Simulation summary

At the PBEsol+D3 level, a (001)-oriented germanium oxide surface (Pa-3) (9.5-Å-thick slab) shows an ionization potential of 7.57 eV.
At the LDA+SOC level, a nanosheet of rhombohedral tungsten disulphide (1L) shows an ionization potential of 5.75 eV. When WS2 (R3m) is measured, the ionisation energy is 5.74 eV (film, 1 layer).